compound; space group; functional; result; observed
monoclinic Cr₂CsF₆; No. 12; PBE+U; "largest atomic moment 3.12 μB; magnetisation 0.53 T; lead of parallel spins over the best other order 2 meV per magnetic atom"; -
monoclinic ReNbO₄Cl₄; No. 5; r2SCAN+rVV10; volume 21 Å³/atom; -
tetragonal Nd₂GeS; No. 123; r2SCAN+rVV10; "density 6.33 g/cm³; states at Fermi level 0.18 per eV per atom"; -
trigonal IrTlTe₂; No. 164; r2SCAN+rVV10; net moment 0.0 μB/atom; -
SrAg4In; P-6m2; r²SCAN; energy of formation -0.2 eV/atom; -
rhombohedral HfHgN₂; No. 166; r2SCAN+D4; energy of formation -0.9 eV/atom; -
triclinic Fe₄Cs₁₃O₁₇; No. 1; r2SCAN+U; energy of formation -1.5 eV/atom; -
tetragonal PdMnK₂Cl₆; No. 83; r2SCAN+U; energy of formation -1.6 eV/atom; -
monoclinic InNi₂Sc₄Si₄; No. 12; r²SCAN; net moment 0.0 μB/atom; -
hexagonal V₂MgB₆; No. 191; r²SCAN; theoretical band gap 0.0 eV; -
KMn2HS2; P4/mmm; r²SCAN; "density 3.23 g/cm³; energy above competing phases 64 meV/atom; cohesive energy 3.51 eV/atom"; -
hexagonal Zr₅Sb₄; No. 193; GGA-PBEsol; volume 22 Å³/atom; -
tetragonal Au₄V; No. 87; GGA-PBE; "density 16.15 g/cm³; energy above competing phases 5 meV/atom; cohesive energy 3.54 eV/atom; states at Fermi level 0.96 per eV per atom"; -
trigonal FeCa₂O₃; No. 164; r2SCAN+U; volume 12 Å³/atom; -
orthorhombic TlCd₄K; No. 65; r²SCAN; energy of formation -0.1 eV/atom; -
orthorhombic Mo₂PrCsO₈; No. 49; HSE06; volume 18 Å³/atom; volume = 16.91 Å³/atom (diffraction)